DFT results

Within DFT-r2SCAN, AlBN2 in P3m1 (at 2 GPa) is found to have a cell length a of 2.850 Å, a cell length c of 4.639 Å, a crystallographic density D$_{x}$ of 3.350 g/cc, an average nearest-neighbor distance ⟨d$_{NN}$⟩ of 1.638 Å, a shortest B–neighbor distance in the first coordination shell of 1.516 Å and a longest B–neighbour distance in the first coordination sphere of 1.516 Å.

the Ti-Sn compound Ti$_{3}$Sn in Pm-3n, No. 223 was studied in DFT-r2SCAN, where its cell length a equals 5.233 Å, its crystallographic density D$_{x}$ equals 6.079 g/cc and its average nearest-neighbor distance ⟨d$_{NN}$⟩ equals 2.694 Å. In experiments on Ti3Sn (P63/mmc), the density is 6 g/cm³.

Within DFT-r2SCAN, CsH$_{2}$I in Pmmn, No. 59 is found to have a cell length a of 5.500 Å, a cell length b of 5.694 Å, a cell length c of 8.097 Å, a crystallographic density D$_{x}$ of 3.429 g/cc and an average nearest-neighbor distance ⟨d$_{NN}$⟩ of 1.979 Å.

Within DFT-PBEsol, the Fe-Ir compound Fe$_{5}$Ir in C2/m, No. 12 is found to have a cell length a of 9.083 Å, a cell length b of 2.841 Å, a cell length c of 5.732 Å, a crystallographic density D$_{x}$ of 11.14 g/cc, an average nearest-neighbor distance ⟨d$_{NN}$⟩ of 2.443 Å and a ∠(a, c) of the conventional cell of 108.2 deg.

gallium sulfide (Ga$_{2}$S$_{3}$) in Imm2, No. 44 ((001) in-plane biaxial strain of +1%) was studied in DFT-r2SCAN, where its cell length a equals 3.711 Å, its cell length b equals 11.23 Å, its cell length c equals 5.304 Å, its crystallographic density D$_{x}$ equals 3.538 g/cc, its average nearest-neighbor distance ⟨d$_{NN}$⟩ equals 2.252 Å and its shortest S–neighbor distance in the first coordination shell equals 2.205 Å. Experiment gives unstrained Ga2S3 (α) a density of 3.65 g/cm³.

CaNbB4 in P6/mmm was studied in DFT-r2SCAN, where its cell length a equals 3.109 Å, its cell length c equals 7.490 Å, its crystallographic density D$_{x}$ equals 4.668 g/cc and its average nearest-neighbor distance ⟨d$_{NN}$⟩ equals 2.062 Å.

the La-Au-Zn-Ag compound La$_{4}$Au$_{2}$Zn$_{3}$Ag$_{3}$ in Fmm2, No. 42 was studied in DFT-r2SCAN, where its cell length a equals 7.570 Å, its cell length b equals 9.316 Å, its cell length c equals 16.23 Å, its crystallographic density D$_{x}$ equals 8.527 g/cc and its average nearest-neighbor distance ⟨d$_{NN}$⟩ equals 2.852 Å.

CsKPdO2 in C2/m was studied in DFT-PBEsol, where its cell length a equals 9.741 Å, its cell length b equals 6.115 Å, its cell length c equals 6.369 Å, its crystallographic density D$_{x}$ equals 5.739 g/cc, its average nearest-neighbor distance ⟨d$_{NN}$⟩ equals 2.374 Å and its ∠(a, c) of the conventional cell equals 108.7 deg.

Within DFT-r2SCAN, the Mo-Ru-Ag-Al compound Mo$_{2}$Ru$_{4}$AgAl in R-3m, No. 166 (uniaxial strain ∥ [0001]: -3.6%) is found to have a cell length a of 4.384 Å, a cell length c of 20.54 Å, a crystallographic density D$_{x}$ of 10.65 g/cc, an average nearest-neighbor distance ⟨d$_{NN}$⟩ of 2.510 Å, a shortest Mo–neighbor distance in the first coordination shell of 2.515 Å and a longest Mo–neighbour distance in the first coordination sphere of 3.081 Å.

Within DFT-r2SCAN, titanium telluride (TiTe$_{2}$) in Fd-3m, No. 227 is found to have a cell length a of 11.10 Å, a crystallographic density D$_{x}$ of 5.888 g/cc and an average nearest-neighbor distance ⟨d$_{NN}$⟩ of 2.781 Å. In experiments on TiTe2 (hexagonal, P-3m1), the density is 6.34 g/cm³.

Within DFT-r2SCAN, ScGaN2 in P3m1 (-3% uniaxial strain along [1-100]) is found to have a cell length a of 3.306 Å, a cell length c of 5.322 Å, a crystallographic density D$_{x}$ of 4.614 g/cc, an average nearest-neighbor distance ⟨d$_{NN}$⟩ of 1.979 Å, a shortest Ga–neighbor distance in the first coordination shell of 1.946 Å and a longest Ga–neighbour distance in the first coordination sphere of 2.019 Å.

Within DFT-HSE06, Mg2HgZn2Te5 in R3m is found to have a cell length a of 4.492 Å, a cell length c of 55.20 Å, a crystallographic density D$_{x}$ of 5.257 g/cc, an average nearest-neighbor distance ⟨d$_{NN}$⟩ of 2.730 Å, a shortest Hg–neighbor distance in the first coordination shell of 2.804 Å and a longest Hg–neighbour distance in the first coordination sphere of 2.820 Å.

Within DFT-r2SCAN, the Sc-Rh-Au compound ScRhAu$_{2}$ in P4/mmm, No. 123 is found to have a cell length a of 3.956 Å, a cell length c of 4.225 Å, a crystallographic density D$_{x}$ of 13.60 g/cc and an average nearest-neighbor distance ⟨d$_{NN}$⟩ of 2.798 Å.

Within DFT-PBEsol, baddeleyite-type NbNO in P21/c is found to have a cell length a of 4.952 Å, a cell length b of 5.017 Å, a cell length c of 5.168 Å, a crystallographic density D$_{x}$ of 6.455 g/cc, an average nearest-neighbor distance ⟨d$_{NN}$⟩ of 2.004 Å and a ∠(a, c) of the conventional cell of 99.96 deg. When it is measured, a = 4.97, b = 5.033, c = 5.193 Å (298 K, X-ray diffraction, on the paper's own axes).

Within DFT-r2SCAN, CoAl3 in P63/mmc is found to have a cell length a of 4.116 Å, a cell length c of 7.500 Å, a crystallographic density D$_{x}$ of 4.222 g/cc and an average nearest-neighbor distance ⟨d$_{NN}$⟩ of 2.416 Å.

Ga2B2AsBi3 in C2 was studied in DFT-r2SCAN, where its cell length a equals 12.51 Å, its cell length b equals 5.819 Å, its cell length c equals 5.773 Å, its crystallographic density D$_{x}$ equals 7.604 g/cc, its average nearest-neighbor distance ⟨d$_{NN}$⟩ equals 2.317 Å and its ∠(a, c) of the conventional cell equals 116.3 deg.

Zn$_{2}$HgAsI$_{3}$ in Pm, No. 6 ((010) in-plane biaxial strain of +0.8%) was studied in DFT-HSE06, where its cell length a equals 7.283 Å, its cell length b equals 4.470 Å, its cell length c equals 7.766 Å, its crystallographic density D$_{x}$ equals 5.169 g/cc, its average nearest-neighbor distance ⟨d$_{NN}$⟩ equals 2.566 Å and its shortest Hg–neighbor distance in the first coordination shell equals 2.510 Å.

Within DFT-r2SCAN, AlRhF6 in R-3 is found to have a cell length a of 4.851 Å, a cell length c of 13.09 Å, a crystallographic density D$_{x}$ of 4.555 g/cc, an average nearest-neighbor distance ⟨d$_{NN}$⟩ of 1.829 Å, a shortest F–neighbor distance in the first coordination shell of 1.807 Å and a longest F–neighbour distance in the first coordination sphere of 1.981 Å.

ordered Mg$_{0.8}$Zn$_{0.2}$O in Immm, No. 71 ((010) in-plane biaxial strain of -3%) was studied in DFT-r2SCAN, where its cell length a equals 2.890 Å, its cell length b equals 4.308 Å, its cell length c equals 14.45 Å, its crystallographic density D$_{x}$ equals 4.478 g/cc, its average nearest-neighbor distance ⟨d$_{NN}$⟩ equals 2.037 Å and its shortest O–neighbor distance in the first coordination shell equals 2.025 Å.

Within DFT-r2SCAN, gallium aluminum nitride (GaAl$_{2}$N$_{3}$) in P-3m1, No. 164 (P = 4 GPa) is found to have a cell length a of 2.884 Å, a cell length c of 7.073 Å, a crystallographic density D$_{x}$ of 5.400 g/cc, an average nearest-neighbor distance ⟨d$_{NN}$⟩ of 2.029 Å, a shortest N–neighbor distance in the first coordination shell of 2.017 Å and a longest N–neighbour distance in the first coordination sphere of 2.078 Å.

Within DFT-r2SCAN, silver mercury tin sulfide (Ag$_{2}$HgSnS$_{4}$) in I-42m, No. 121 (uniaxial strain ∥ [001]: +1%) is found to have a cell length a of 5.731 Å, a cell length c of 12.06 Å, a crystallographic density D$_{x}$ of 5.561 g/cc, an average nearest-neighbor distance ⟨d$_{NN}$⟩ of 2.476 Å, a shortest Ag–neighbor distance in the first coordination shell of 2.549 Å and a longest Ag–neighbour distance in the first coordination sphere of 2.549 Å. As measured, unstrained Ag2HgSnS4 (orthorhombic) has a density of 5.774 g/cm³ (calculated from lattice parameters, X-ray).

Within DFT-r2SCAN, NaInGeO$_{4}$ in I-4, No. 82 is found to have a cell length a of 5.037 Å, a cell length c of 8.880 Å, a crystallographic density D$_{x}$ of 4.046 g/cc and an average nearest-neighbor distance ⟨d$_{NN}$⟩ of 1.880 Å.

indium telluride (InTe) in R-3m, No. 166 ((0001) in-plane biaxial strain of -2.4%) was studied in r²SCAN+D3(BJ), where its cell length a equals 4.221 Å, its cell length c equals 27.16 Å, its crystallographic density D$_{x}$ equals 5.763 g/cc, its average nearest-neighbor distance ⟨d$_{NN}$⟩ equals 2.799 Å, its shortest Te–neighbor distance in the first coordination shell equals 2.826 Å and its longest Te–neighbour distance in the first coordination sphere equals 2.826 Å. In the lab, unstrained InTe (tetragonal, I4/mcm) shows a density of 6.29 g/cm³.

the Mo-Co compound MoCo$_{2}$ in Cmcm, No. 63 (P = 5 GPa) was studied in DFT-r2SCAN, where its cell length a equals 2.581 Å, its cell length b equals 13.18 Å, its cell length c equals 4.077 Å, its crystallographic density D$_{x}$ equals 10.24 g/cc, its average nearest-neighbor distance ⟨d$_{NN}$⟩ equals 2.509 Å and its shortest Mo–neighbor distance in the first coordination shell equals 2.504 Å.

Within DFT-r2SCAN, Rb2TeSOF4 in Cm is found to have a cell length a of 11.38 Å, a cell length b of 6.203 Å, a cell length c of 5.152 Å, a crystallographic density D$_{x}$ of 3.863 g/cc, an average nearest-neighbor distance ⟨d$_{NN}$⟩ of 2.169 Å and a ∠(a, c) of the conventional cell of 93.07 deg.

Within DFT-HSE06, MgCd$_{3}$SSe$_{3}$ in R3m, No. 160 is found to have a cell length a of 4.266 Å, a cell length c of 41.78 Å, a crystallographic density D$_{x}$ of 4.771 g/cc, an average nearest-neighbor distance ⟨d$_{NN}$⟩ of 2.588 Å, a shortest Mg–neighbor distance in the first coordination shell of 2.578 Å and a longest Mg–neighbour distance in the first coordination sphere of 2.590 Å.

the Mg-Zn-Al compound Mg$_{2}$Zn$_{3}$Al in R-3m, No. 166 ((0001) in-plane biaxial strain of -0.8%) was studied in DFT-r2SCAN, where its cell length a equals 5.166 Å, its cell length c equals 12.86 Å, its crystallographic density D$_{x}$ equals 4.554 g/cc, its average nearest-neighbor distance ⟨d$_{NN}$⟩ equals 2.737 Å, its shortest Zn–neighbor distance in the first coordination shell equals 2.583 Å and its longest Zn–neighbour distance in the first coordination sphere equals 2.611 Å.

vanadium tantalum germanide (VTaGe$_{4}$) in C2/m, No. 12 (P = 5 GPa) was studied in DFT-r2SCAN, where its cell length a equals 8.887 Å, its cell length b equals 3.285 Å, its cell length c equals 6.576 Å, its crystallographic density D$_{x}$ equals 9.726 g/cc, its average nearest-neighbor distance ⟨d$_{NN}$⟩ equals 2.657 Å and its shortest Ge–neighbor distance in the first coordination shell equals 2.643 Å.

Sc$_{2}$SiSe in R-3m, No. 166 was studied in DFT-r2SCAN, where its cell length a equals 3.847 Å, its cell length c equals 19.33 Å, its crystallographic density D$_{x}$ equals 3.961 g/cc and its average nearest-neighbor distance ⟨d$_{NN}$⟩ equals 2.718 Å.

Within DFT-PBEsol, lithium uranium oxide (Li$_{3}$UO$_{4}$) in I4/mmm, No. 139 is found to have a cell length a of 4.442 Å, a cell length c of 8.377 Å, a crystallographic density D$_{x}$ of 6.486 g/cc and an average nearest-neighbor distance ⟨d$_{NN}$⟩ of 2.071 Å.

Ag2Sn in P-1 was studied in DFT-PBEsol, where its cell length a equals 4.222 Å, its cell length b equals 5.233 Å, its cell length c equals 5.906 Å, its crystallographic density D$_{x}$ equals 9.681 g/cc, its average nearest-neighbor distance ⟨d$_{NN}$⟩ equals 2.911 Å and its average distance from Sn to its 12 nearest neighbors equals 3.023 Å.

Within DFT-r2SCAN, Zn7S2Te5 in R3m is found to have a cell length a of 4.189 Å, a cell length c of 71.66 Å, a crystallographic density D$_{x}$ of 5.306 g/cc and an average nearest-neighbor distance ⟨d$_{NN}$⟩ of 2.510 Å.